At the PBE level, WCoB (Pnma) shows a mean atomic volume of 10.3 Å³/atom. As measured, it has a volume of 10.20 Å³/atom (diffraction). At the rSCAN level, hexagonal yttrium disilicide ((0001) biaxial strain, ε = +3%) shows a mean atomic volume of 19.8 Å³/atom. In experiments on unstrained YSi2 (P6/mmm), the volume is 17.71 Å³/atom (diffraction). According to r²SCAN, Sc6FeTe2 (P-62m) has a mean atomic volume of 21.7 Å³/atom. According to MACE-MPA-0 (machine-learned potential), NbTiSe4 (Pmn21) has a mean atomic volume of 22.1 Å³/atom. At the PET-OMat-S (machine-learned potential) level, CaZrPb2Si2 (Imm2) shows a mean atomic volume of 25.7 Å³/atom. At the PBEsol level, TiCoSi (P-62m) (-2% uniaxial strain along [1-100]) shows a mean atomic volume of 12.5 Å³/atom. At the PET-OMat-S (machine-learned potential) level, TiMoCoAl (Pmmm) ((010) biaxial strain, ε = +3%) shows a mean atomic volume of 14.5 Å³/atom. At the RPBE level, CSi3 (Imm2) shows a mean atomic volume of 15.4 Å³/atom. At the PET-OMAD-S (machine-learned potential) level, InGa3O6 (R3) (-2.4% biaxial strain in the (0001) plane) shows a mean atomic volume of 10.1 Å³/atom. At the GFN1-xTB (tight binding) level, SnSiGe (Cm) shows a mean atomic volume of 25.8 Å³/atom. At the rVV10 level, orthorhombic palladium diselenide shows a mean atomic volume of 21.2 Å³/atom. Experimentally, it has a volume of 21.20 Å³/atom (diffraction). According to Stillinger-Weber (force field), ordered CdS0.5Se0.25Te0.25 (P3m1) has a mean atomic volume of 27.6 Å³/atom. According to PBE+D3(BJ), ordered CaS0.5Se0.5 (P-6m2) has a mean atomic volume of 29.3 Å³/atom. According to Stillinger-Weber (force field), Zn6S2Se3Te (P3m1) has a mean atomic volume of 22.9 Å³/atom. At the PET-MAD-S 1.6 (machine-learned potential) level, B2NAs (Pm) (remark: doubtful: it relaxed to a cell whose proportions differ from the given one's by over 8%) shows a mean atomic volume of 10.1 Å³/atom. According to PBE, NbSi4C4Sn (Imm2) has a mean atomic volume of 13.4 Å³/atom.